First-principles data

BaGeAs₂O₈ (#12), biaxially strained by -3% in the (001) plane / evGW@r2SCAN / calculated band gap: 6.9 eV
La2LiCuSi2 (P-6m2) / HSEsol+SOC / calculated band gap: 0.0 eV
In₆N₃S₂O (#12) / vdW-DF3-opt2 / calculated band gap: 0.0 eV
BaCa₂S₃ (#164), using the BaSr₂S₃ cell parameters / vdW-DF-cx / calculated band gap: 2.3 eV
AgZnInS₃ (#8) / HSE06 hybrid DFT / calculated band gap: 1.5 eV
scheelite-type CaMoO4 (I41/a) / HSE06 hybrid DFT / calculated band gap: 4.9 eV [measured: band gap = 3.79 eV (tetragonal scheelite, powder, UV-vis diffuse reflectance)]
In5Al2As4Bi3 (R3m) / r2SCAN+D3(BJ) / calculated band gap: 0.0 eV
KNbSe₂ (#194) / BEEF-vdW / calculated band gap: 0.7 eV
Ta₃Pd₂ (#139), biaxially strained by +2% in the (001) plane / r2SCAN-L / calculated band gap: 0.0 eV
rhodium (#194), biaxially strained by +2% in the (0001) plane / vdW-DF2 / calculated band gap: 0.0 eV [measured: unstrained Rh (phase not stated): band gap = 0 eV (a metal, no gap)]
ordered As₂Se₁.₅Te₁.₅ (#8) / M06-HF / calculated band gap: 4.2 eV [measured: As2Se1.5Te1.5 (alloy, amorphous): optical gap = 0.94 eV (optical absorption edge)]
CsRbGeBr₄ (#107), biaxially strained by +2% in the (110) plane / HSEsol / calculated band gap: 1.7 eV
beta-SeO2 (Pmc21), +1.6% biaxial strain in the (001) plane, other dimensions held / GW (G0W0 from r2SCAN) / calculated band gap: 5.6 eV
Pb2CdSTe2 (P-3m1) / LDA (VWN) / calculated band gap: 0.2 eV
LiO (C2/m) / HISS / calculated band gap: 6.4 eV [measured: LiO (P63/mmc): optical gap = 3.0 eV (powder, 295 K, UV/Vis diffuse reflectance)]
MgB (#166) / vdW-DF-cx / calculated band gap: 0.0 eV
InBiSe (#11) / v2-sregTM / calculated band gap: 1.0 eV
BaAu2P2 (P21/m) / HSE03+SOC / calculated band gap: 0.0 eV
MgSe (P42/mnm), +1.12% shear strain between [001] and [110] / DD-r2SCANH / calculated band gap: 4.5 eV [measured: unstrained MgSe (zincblende, F-43m): band gap = 4.0 eV]
PtPdAl2 (Fm-3m) / AM05 / calculated band gap: 0.0 eV
La₂InSi (#225), using the La₂InGa cell parameters / rMS-RPBEl / calculated band gap: 0.0 eV
Cd4MgTe5 (I-4m2) / HSE06 hybrid DFT (remark: doubtful: differences from other cells or methods may come from unequal k-meshes, smearings or other settings) / calculated band gap: 1.8 eV
RbCuTe (#194) / HSE03 / calculated band gap: 1.3 eV
PbGe₃ (#166) / HSEsol / calculated band gap: 0.0 eV
ordered BeS₀.₅Se₀.₅ (#115), -1.6% [110] uniaxial strain / r2SCAN meta-GGA / calculated band gap: 2.9 eV
Ca₂HgF₆ (#71), biaxially strained by -1.2% in the (001) plane / HSE06 hybrid DFT / calculated band gap: 5.0 eV
InLaCuGa₂ (#119) / r2SCAN meta-GGA / calculated band gap: 0.0 eV
LaAlSe₂ (#4), using the LaGaSe₂ cell parameters / HSE06 hybrid DFT / calculated band gap: 0.6 eV
Cs₄TlI₄Cl (#79), +0.8% [100] uniaxial strain / DD-RSH-CAM / calculated band gap: 6.2 eV
Zr₂SnS₂Se₄ (#156), -2.4% [11-20] uniaxial strain / HISS / calculated band gap: 1.0 eV
Cs2KRbPt2C4 (Cm) / r2SCAN meta-GGA / calculated band gap: 1.3 eV
Hf₂TiS₂Se₄ (#156), biaxially strained by -4.5% in the (0001) plane / r2SCAN+D3(BJ) / calculated band gap: 0.0 eV